r²SCAN+rVV10 predicts that KReN2 (Cmce, No. 64) has an incompressibility of 49 GPa.
r²SCAN+rVV10 gives the (110) facet of BaSnSb2 (I4/mcm, No. 140) an electron work function of 2.47 eV.
r²SCAN predicts that SrO (P63/mmc, No. 194) has an energy gain upon hole self-trapping of 0.61 eV and a depth of the in-gap state of the self-trapped hole of 1.56 eV.
r²SCAN gives Ti3N4 (Pm-3m, No. 221) a shear modulus μ of 158 GPa and a modulus of elasticity in tension of 397 GPa.
r²SCAN gives Heusler Co2ZrAl a calculated VBM–CBM gap of 0.00 eV.
r²SCAN gives M′-type NdTaO4 a cell volume per atom of 13.2 A^3/atom. When NdTaO4 (C2/c) is measured, the volume is 13.12 Å³/atom (diffraction).
r²SCAN predicts that LiSiON (Pca21) has a cell volume per atom of 9.8 A^3/atom.
an estimate of Ce³⁺'s light (r²SCAN+U ΔSCF and a learned potential's force constants) gives BaMgSiO4 (P63, No. 173) a Ce(III) luminescence Stokes shift (est.) of 0.15 eV and an est. emission FWHM per band (Ce³⁺ doublet, 300 K) of 159 meV.
r²SCAN+U+rVV10 predicts that NiV2F12 (P21, No. 4) has an interlayer sliding barrier of 1.03 meV Å⁻².
r²SCAN predicts that CaLaAlSi (Amm2, No. 38) has a net spin moment of 0.00 μ_B/atom.
HSE06+D3 gives Rb2SeS4 (C2, No. 5) a cell volume per atom of 30.6 A^3/atom.
r²SCAN predicts that the (010) surface of Cs2Li2CuGaSe4 (C222) has an ionisation energy of 1.91 eV.